Simulation summary

| Crystal | Symmetry | System | Theory | Result | measured |
|---|---|---|---|---|---|
| monoclinic ordered Hf$_{0.875}$Ti$_{0.125}$C | C2/m | niobium dopant on a hafnium site (site 4 of 4), 1 in 14 | r²SCAN | lattice constant a 11.26 Å; unit cell dimension b 6.498 Å; unit-cell parameter c 5.628 Å; mean dopant–neighbour distance over the 6 closest atoms 2.266 Å; change in average atomic volume -0.755 % | - |
| C11b molybdenum digermanide | - | rhenium dopant on a germanium site, 1 in 18 | r²SCAN | lattice constant a 3.328 Å; unit-cell parameter c 8.241 Å; mean dopant–neighbour distance over the 10 closest atoms 2.691 Å; change in average atomic volume 1.141 % | - |
| epsilon-indium monoselenide | - | aluminum dopant on a selenium site (site 1 of 2), 1 in 16 | r2SCAN+D3(BJ) | lattice constant a 4.056 Å; unit-cell parameter c 16.33 Å; mean dopant–neighbour distance over the 3 closest atoms 2.686 Å; change in average atomic volume -1.635 % | - |
| tetragonal PtRhScSn | I$\bar{4}$m2 | silver dopant on a rhodium site, 1 in 8 | r²SCAN | lattice constant a 4.254 Å; unit-cell parameter c 7.543 Å; mean dopant–neighbour distance over the 12 closest atoms 2.933 Å; change in average atomic volume 1.191 % | - |
| AgCuZnSnTe4 | I-4 | Ga substituting for Zn, 1 in 5 | r²SCAN | lattice constant a 6.265 Å; unit-cell parameter c 12.46 Å; mean dopant–neighbour distance over the 4 closest atoms 2.678 Å; change in average atomic volume 0.573 % | - |
| cubic CsCdCl3 | Pm-3m | - | r²SCAN | lattice constant a 5.258 Å | a = 5.2 Å (diffraction) |
| tetragonal N$_{3}$Nb$_{4}$ | - | tungsten dopant on a niobium site (5-fold site), 1 in 20 | r²SCAN | lattice constant a 4.383 Å; unit-cell parameter c 8.631 Å; mean dopant–neighbour distance over the 5 closest atoms 2.188 Å; change in average atomic volume -0.391 % | - |
| tetragonal bismuth oxyselenide | I4/mmm | - | HSE06 | lattice constant a 3.876 Å; unit-cell parameter c 12.24 Å | a = 3.89 Å (body-centred tetragonal layered, X-ray diffraction) |
| tetragonal Ge$_{4}$La$_{2}$Pd$_{3}$Ti | P$\bar{4}$m2 | - | r²SCAN | lattice constant a 4.296 Å; unit-cell parameter c 10.73 Å | - |
| monoclinic Hf$_{5}$Sb$_{2}$Sn | C2/c | - | r²SCAN | lattice constant a 12.39 Å; unit cell dimension b 11.02 Å; unit-cell parameter c 5.667 Å | - |
| trigonal Ac$_{2}$BrH$_{2}$P | P$\bar{3}$m1 | selenium dopant on a bromine site, 1 in 4 | r²SCAN | lattice constant a 4.307 Å; unit-cell parameter c 8.297 Å; mean dopant–neighbour distance over the 12 closest atoms 3.298 Å; change in average atomic volume -1.450 % | - |
| trigonal As$_{4}$Ga$_{8}$N$_{3}$Sb | P3m1 | silicon dopant on an arsenic site (site 2 of 4), 8.33% Si | r²SCAN | lattice constant a 3.733 Å; unit-cell parameter c 24.97 Å; mean dopant–neighbour distance over the 4 closest atoms 2.310 Å; change in average atomic volume -0.459 % | - |